Simulation summary

GeSnSeTe in R-3m, no. 166 / PET-OMat-S (machine-learned potential) / bulk modulus 45 GPa
Pd7In in I4/mmm, no. 139, ε = +3% along [100], all other strain components zero / r²SCAN / density of states within about 0.2 eV of the Fermi level 1.207 states/eV per atom / energy relative to the unstrained cell 8.176 meV/atom / uniaxial stress, positive in tension 5.394 GPa
LaCoGa5 in P4/mmm, no. 123 / PBEsol+DMFT / largest lasting moment of a d shell in the paramagnet 0.096 μB / largest instantaneous moment of a d shell 1.386 μB / mass enhancement of the quasiparticles 1.121
Sc4PSe3 in Pm-3m, no. 221, +1% (111) biaxial strain / HSE03 (remark: without LO-TO splitting) / highest zone-center phonon frequency 288 cm-1
SiP in R3m / HSE06+D3(BJ) / formation energy -0.15 eV/atom; vs experimental value: SiP (Cmc21): formation enthalpy = -15 kcal/mol
HfTa2CN2 in I4mm / HSE12s+SOC / density of states within about 0.2 eV of the Fermi level 0.235 states/eV per atom
Ca2RuPtO6 in C2/m, no. 12 / PBEsol / formation energy -1.81 eV/atom
AgInTe2 in I-42d / PBEsol / formation energy -0.22 eV/atom; vs experimental value: formation enthalpy = -123 kJ/mol
Cu2CoI4 in I-42m, no. 121 / r²SCAN / formation energy -0.39 eV/atom
SiH3I in Pmn2_1, no. 31, external pressure of 3 GPa / rVV10 / volume 15.6 Å³/atom; vs experimental value: SiH3I (P21/c) at ambient pressure: volume = 19.59 Å³/atom (diffraction)
MgCdHf2O6 in Amm2, no. 38 / PBEsol / formation energy -2.74 eV/atom
HfCo3 in Pm-3m, no. 221 / LDA (remark: doubtful) / formation energy -0.31 eV/atom